Simulation summary

Cu3Al (P63/mmc) was studied in DFT-LDA, where its calculated bandgap equals 0.0 eV.
Within MS0, LaB6 (Pm-3m) is found to have a near-Fermi-level density of states (DOS, window half-width ≈ 0.2 eV) of 0.128 states/eV per atom.
Within WC, RbLiHfF6 (P312, trigonal) (using the RbLiTiF6 cell parameters) is found to have a calculated bandgap of 7.8 eV.
TaCu2 (I4/mmm, tetragonal) was studied in DFT (PBEsol), where its E_form equals 0.1 eV per atom.
Ag4Al5 (P-1, triclinic) was studied in DFT (r2SCAN), where its cell volume per atom equals 16 Å³/atom.
Ca2In (Pnma, orthorhombic) (under biaxial strain of +1% in the (001) plane) was studied in PET-MAD-S 1.6 (machine-learned potential), where its strain energy equals 1.111 meV/atom and its average in-plane stress (tensile positive) equals 0.546 GPa.
UIrSi (Pnma, orthorhombic) (+1.5% biaxial strain in (001), no Poisson relaxation) was studied in DFT (PBEsol), where its near-Fermi-level density of states (DOS, window half-width ≈ 0.4 eV) equals 1.771 states/eV per atom, its spin polarization around the Fermi energy equals 44.75 %, its maximum site-projected spin moment equals 1.037 μ_B, its strain energy equals 9.620 meV/atom and its average in-plane stress (tensile positive) equals 5.524 GPa.
Within HSEsol, Ni2Fe2Co2Pd (Pm, monoclinic) (Pm-ordered, unlike-pair fraction 46%) is found to have a total magnetic moment per atom of 1.7 μB/atom.
MgTl2HfTe4 (P42/mcm, tetragonal) was studied in hybrid DFT (HSE06) (remark: doubtful: it includes the strain energy of another functional's geometry), where its E_form equals -0.6 eV per atom.
Within PBEsol+DMFT, FePtNi4 (Cmmm, orthorhombic) (under biaxial strain of +1.5% in the (100) plane) is found to have a largest paramagnetic-state d-shell local moment at long times of 2.660 μ_B and a largest instantaneous d-electron local moment of 2.852 μ_B.
Cu2CdSiSe3Te (Cm, monoclinic) was studied in hybrid DFT (HSE06), where its average electron effective mass equals 0.13 m_0.
FePt2Ni4 (C2/m, monoclinic) was studied in hybrid DFT (HSE06), where its near-Fermi-level density of states (DOS, window half-width ≈ 0.2 eV) equals 0.353 states/eV per atom, its spin polarization around the Fermi energy equals -36.94 % and its maximum site-projected spin moment equals 3.431 μ_B.
As measured, unstrained InAgO2 (3-layer polytype, R-3m) has a smallest direct gap of 3.0 eV (powder, diffuse reflectance). Within SCAN, delafossite InAgO2 (+2.25% [1-100]/[11-20] shear strain) is found to have a calculated minimum direct band gap of 1.428 eV.
ZrSe2 (R-3m) was studied in DFT (r2SCAN) (remark: doubtful: it includes the strain energy of another functional's geometry), where its E_form equals -1.6 eV per atom.
LaRu2Ga (Cmcm, orthorhombic) (using the LaRu2Si cell parameters) was studied in OFR2, where its near-Fermi-level density of states (DOS, window half-width ≈ 0.2 eV) equals 0.725 states/eV per atom.
La2TaNbO8 (C2, monoclinic) was studied in PBE0, where its calculated bandgap equals 6.2 eV.
Within SevenNet-l3i5 (machine-learned potential), ZnRh2Se4 (C2/m, monoclinic) is found to have a bulk modulus K of 65 GPa.
Within rev-vdW-DF2, PtSn2V2S10 (P-3m1, trigonal) (remark: doubtful: the average over energy may be far from the value at the Fermi level itself, and can even change the other way) is found to have a near-Fermi-level density of states (DOS, window half-width ≈ 0.4 eV) of 0.379 states/eV per atom.
Within DFT-LDA, Ir8Co (I4/mmm, tetragonal) is found to have a near-Fermi-level density of states (DOS, window half-width ≈ 0.2 eV) of 1.016 states/eV per atom.
Within PET-MAD-S 1.6 (machine-learned potential), InGaAl8As4P6 (Pm, monoclinic) is found to have a bulk modulus K of 72 GPa.
CdGa4As4Se (R3m) was studied in AK13, where its directional harmonic mean hole mass ⟨1/m_h*⟩⁻¹ equals 0.190 m_0.
Within DFT (PBEsol), Ga2PAs (Cm, monoclinic) is found to have a cell volume per atom of 21 Å³/atom.
SrTiPb2O6 (P4mm, tetragonal) was studied in HSEsol, where its calculated minimum direct band gap equals 2.638 eV.
Within DFT (r2SCAN), HgCd3Zn4Te8 (R3m, rhombohedral) is found to have a calculated minimum direct band gap of 0.939 eV.